Simulation summary

CaCu2AlS4 (I-42m), Ge_Al center, on 1 of 4 sublattice sites by r2SCAN meta-GGA -> density of states within about 0.4 eV of the Fermi level 0.349 states/eV per atom
NaAlSi (P4/nmm), Al_Na^0 center, 24-site supercell by DFT-LDA -> density of states within about 0.4 eV of the Fermi level 0.213 states/eV per atom
C15 NbCr2, Pt_Nb center, on 1 of 8 sublattice sites by DFT (PBEsol) -> density of states within about 0.4 eV of the Fermi level 1.074 states/eV per atom
TiCoIr (Imma) by DFT-LDA -> density of states within about 0.4 eV of the Fermi level 1.397 states/eV per atom
Ti2NbMn3 (P4/mmm) by BEEF-vdW -> density of states within about 0.4 eV of the Fermi level 1.053 states/eV per atom
Sr5Si2As (Fmmm), Ge_As center, on 1 of 4 sublattice sites by HISS -> density of states within about 0.4 eV of the Fermi level 0.238 states/eV per atom
HfZrSe3Te (P-3m1), Br substituting for Se (site 1 of 3), 1 in 18 by r²SCAN+D3(BJ) -> density of states within about 0.4 eV of the Fermi level 0.266 states/eV per atom
Fe3Ge (Pm-3m) by BEEF-vdW -> density of states within about 0.4 eV of the Fermi level 0.856 states/eV per atom, spin polarisation near the Fermi level -39.08 %, largest spin moment on one atom 2.285 μB [observed: ordered moment = 2.2 μB (for Fe, magnetization and Mossbauer spectroscopy)]